- Ga4Ir2Sc3, film with its surfaces parallel to the (001) planes, thickness: approx. 14 Å, indexing: ordered cell, substitution: Pb for outermost Ga: PBEsol computed electronic band gap 0.00 eV
- MnCuIn2 [P4/mmm]: PBEsol+SOC computed electronic band gap 0.00 eV
- AlInCu [Ima2]: HSE06 computed electronic band gap 0.00 eV
- Pt5Fe4 (110) [I4/mmm, tetragonal], slab thickness = 5.7 Å: PBEsol computed electronic band gap 0.00 eV
- AlCoTaLi [F-43m, cubic]: GW (G₀W₀@PBEsol) computed electronic band gap 1.05 eV
- In2Sc6O (111) [Fm-3m, cubic], slab thickness = 15.4 Å: r2SCAN+D3(BJ) computed electronic band gap 0.00 eV
- Cu2Au3 (001) [C2/m, monoclinic], slab thickness = 4.5 Å: HSE06 computed electronic band gap 0.00 eV
- Pd3InSn [C2/m], (100) surface, 9.7 Å film: r²SCAN computed electronic band gap 0.00 eV
- Au3Ba2 (10-11) [R-3m, rhombohedral], slab thickness = 12.2 Å: PBEsol+D3 computed electronic band gap 0.00 eV
- SrZrSe3 [Pnma]: HISS computed electronic band gap 1.13 eV
- Ba2Zr3O8 [C2/m], (110) surface, 11.5 Å film: HSE06 computed electronic band gap 4.96 eV
- HgB2C8N8 [P-3m1, trigonal], two-dimensional crystal, layer count 2: HSE06+D3 computed electronic band gap 6.16 eV
- Tl2CdGeSe4 [I-42m]: sX-LDA computed electronic band gap 1.00 eV [expt.: band gap 1.52 eV (polycrystal, 300 K, optical absorption)]
- In2Au6Pd (010) [C2/m, monoclinic], slab thickness = 8.2 Å: HSEsol computed electronic band gap 0.00 eV
- Mn3Cr2V4 [P-3m1, trigonal]: HSEsol computed electronic band gap 0.00 eV
- W6Ni7 [R-3m]: HSE06 computed electronic band gap 0.00 eV
- Nb3TaAs4Se4 [C2, monoclinic]: r2SCAN+SOC computed electronic band gap 0.00 eV
- SnCr12Si3 [Fm-3, cubic]: HSE06 computed electronic band gap 0.00 eV
- RuCs2F2I2Br2 [Fmmm, orthorhombic]: HSE06 computed electronic band gap 2.18 eV
- BiPdCa (100) [Pnma, orthorhombic], slab thickness = 11.1 Å: r2SCAN+SOC computed electronic band gap 0.00 eV
- Mg2SiO4 (dimagnesium silicate) [Fddd, orthorhombic]: SCAN+rVV10 computed electronic band gap 4.87 eV [expt.: Mg2SiO4 (forsterite, olivine, Pnma): band gap 8.8 eV (approximate)]
- Sc2MgSe (11-20) [R-3m, rhombohedral], slab thickness = 9.0 Å: HSE06 computed electronic band gap 0.00 eV
- AuMgBa2 (11-20) [R3m, rhombohedral], slab thickness = 19.0 Å: SCAN+rVV10 computed electronic band gap 0.00 eV
- GaRhLa (100) [P4/nmm, tetragonal], slab thickness = 6.4 Å: HSE12s computed electronic band gap 0.00 eV
- GaFeGe [Fddd, orthorhombic]: HSE06 computed electronic band gap 0.00 eV
- Cu4Pt6WMo [I4/mmm, tetragonal]: LDA computed electronic band gap 0.00 eV
- TaAsO5 (100) [P4/n, tetragonal], slab thickness = 6.6 Å: HSE06 computed electronic band gap 4.39 eV
- Ca4Sr8Ba (100) [I4/m, tetragonal], slab thickness = 22.1 Å: PBEsol computed electronic band gap 0.00 eV
- GaAuSr4 (110) [P4/mmm, tetragonal], slab thickness = 8.2 Å: WC computed electronic band gap 0.00 eV
- Ir2As2TeSe [P2_1, monoclinic]: HSE06 computed electronic band gap 1.72 eV
- MgCdZn3Te5 [Cm], (010) surface, 4.4 Å film: PBEsol computed electronic band gap 2.37 eV
- TiZrHf2Se8 [C2/m, monoclinic]: GLLB-SC computed electronic band gap 0.57 eV